We ran HSE12 on AgOTe (P1, no. 1) and found that its calculated band-gap energy is 1.6 eV.

We ran r2SCAN+rVV10 on ZrRuFePb (F-43m) (on the lattice of ZrRuFeSn) and found that its D(E) averaged from about 0.2 eV below to about 0.2 eV above E_F is 0.182 states/eV per atom, its average band velocity magnitude at E_F is 1.783 10⁵ m/s and its maximum site-projected spin moment is 0.000 μ_B.

We ran rSCAN on CsKRb2S2 (P-4m2, no. 115) (remark: doubtful) and found that its harmonic mean of the directional hole effective masses is 2.462 m_0.

We ran LDA on AlIn3Ti6Zn2 (I4mm, no. 107) and found that its D(E) averaged from about 0.4 eV below to about 0.4 eV above E_F is 0.932 states/eV per atom.

When CaO6Pd2Ra (P3m1, no. 156) is calculated with PBEsol (remark: doubtful: the cell is unstable against strain in DFT), the C11 is 99.09 GPa, the C12 is 27.95 GPa, the C13 is 20.49 GPa, the C33 is 206.4 GPa and the C44 is -29.32 GPa.

We ran PBEsol on GeMgRb2Te4 (I-42m, no. 121) (+0.8% biaxial strain in the (100) plane) and found that its calculated E_g^dir is 0.816 eV.

We ran r2SCAN+D3(BJ) on hcp magnesium (P6_3/mmc, no. 194) (-3.6% uniaxial strain along [11-20]) and found that its atomic volume is 21 Å³/atom. Experiment gives unstrained Mg (P63/mmc) a volume of 23.79 Å³/atom (diffraction).

When CaCu2Si (R-3m, no. 166) is calculated with r2SCAN+SOC, the D(E) averaged from about 0.2 eV below to about 0.2 eV above E_F is 0.322 states/eV per atom and the average band velocity magnitude at E_F is 7.096 10⁵ m/s.

When HgTe2Zn (P3m1, no. 156) is calculated with SevenNet-l3i5 (machine-learned potential) (remark: without LO-TO splitting), the highest phonon wavenumber at q = 0 (without LO–TO splitting) is 163 1/cm.

When CSi3 (P3m1, no. 156) (at 12 GPa) is calculated with r²SCAN (remark: doubtful: the cell's symmetry or starting geometry may have kept it from a lower structure), the volume change is -15.04 %.

When Cd3In4Mg4Zn (P-43m, no. 215) is calculated with LDA, the D(E) averaged from about 0.4 eV below to about 0.4 eV above E_F is 0.352 states/eV per atom.

We ran r²SCAN on Li2Ge (Cmcm) and found that its atomic volume is 15 Å³/atom.

We ran LDA on Al2AsIn2P3 (P-4m2, no. 115) and found that its atomic volume is 23 Å³/atom.

We ran GFN1-xTB (tight binding) on Ge2Si (P-3m1, no. 164) (+1.5% biaxial strain in the (0001) plane) and found that its atomic volume is 24 Å³/atom.

When Ba2O6PbZr (Fm-3m, no. 225) is calculated with PBEsol0, the calculated band-gap energy is 4.5 eV.

We ran PBEsol on Zr2CoSi2 (C2/m) (+1.6% uniaxial strain along [010], other dimensions held) and found that its minimum optical phonon frequency ω_min at the Γ point (imaginary modes negative) is 118.9 1/cm.

We ran Stillinger-Weber (force field) on Cd3Hg2SeTe4 (R3m) (-2.4% biaxial strain in the (10-10) plane) (remark: without LO-TO splitting) and found that its highest phonon wavenumber at q = 0 (without LO–TO splitting) is 240 1/cm.

We ran PBEsol on CsGeIO6 (P312, no. 149) and found that its static k value is 8.

When AuMoZr2 (Fm-3m, no. 225) (+1% biaxial strain in the (001) plane) is calculated with r²SCAN, the atomic volume is 19 Å³/atom.

When AgSn2 (P63/mmc) is calculated with MACE-MPA-0 (machine-learned potential), the E_form is 0.1 eV per atom.

We ran PBEsol on Sc3Te (Cmcm, no. 63) and found that its D(E) averaged from about 0.2 eV below to about 0.2 eV above E_F is 1.173 states/eV per atom, its modulus of rigidity (Hill average) is 38.43 GPa, its Hill-averaged Young's modulus is 97.62 GPa, its Poisson's ratio from the Hill-averaged bulk and shear moduli is 0.270, its longitudinal sound velocity v_l (polycrystalline) is 5.057 km/s and its speed of sound (shear waves, polycrystal) is 2.839 km/s.

When CaGa6Pd (P4/mmm, no. 123) is calculated with r²SCAN (remark: without LO-TO splitting), the highest phonon wavenumber at q = 0 (without LO–TO splitting) is 254 1/cm.

When Al3Ca2InO8 (Pm, no. 6) is calculated with MACE-MPA-0 (machine-learned potential), the atomic volume is 12 Å³/atom.

When AgPSr2 (R-3m, no. 166) is calculated with HSE06, the atomic volume is 34 Å³/atom.

We ran PBEsol on SrMgGa3 (I-4m2) and found that its minimum optical phonon frequency ω_min at the Γ point (imaginary modes negative) is 87.35 1/cm.

When rubidium hexachlorozirconate (R-3, no. 148) is calculated with PET-OMat-S (machine-learned potential), the atomic volume is 32 Å³/atom. In the lab, Rb2ZrCl6 (Fm-3m) shows a volume of 29.29 Å³/atom (diffraction).

When CsPbBr3 (R-3c) (-1.5% biaxial strain in the (0001) plane) is calculated with ωB97X, the atomic volume is 41 Å³/atom. Experimentally, unstrained CsPbBr3 (Pnma) has a volume of 39.66 Å³/atom (293 K, diffraction).

We ran PBEsol on Ge2MgSrZn2 (P-3m1, no. 164) (-2.4% biaxial strain in the (0001) plane) and found that its atomic volume is 20 Å³/atom.

When IrNaS2 (P-3m1, no. 164) is calculated with HISS, the calculated E_g^dir is 3.085 eV, the harmonic mean of the directional hole effective masses is 0.949 m_0, the modulus of rigidity (Hill average) is 46.60 GPa, the Hill-averaged Young's modulus is 118.1 GPa, the C11 is 203.6 GPa and the C12 is 65.44 GPa.

When HLiO3Y2 (Immm, no. 71) is calculated with mBEEF, the calculated E_g^dir is 3.962 eV.

When AuLu3Ni2 (P4/mmm, no. 123) is calculated with MACE-MPA-0 (machine-learned potential), the incompressibility is 86 GPa.

We ran r²SCAN on HgSe2Zn (P3m1, no. 156) and found that its density is 6.764 g/cm3, its mean nearest-neighbor separation is 2.529 Å, its unit-cell parameter a is 4.163 Å, its unit cell dimension c is 13.87 Å and its average distance from the Zn site to its 4 nearest neighbors is 2.501 Å.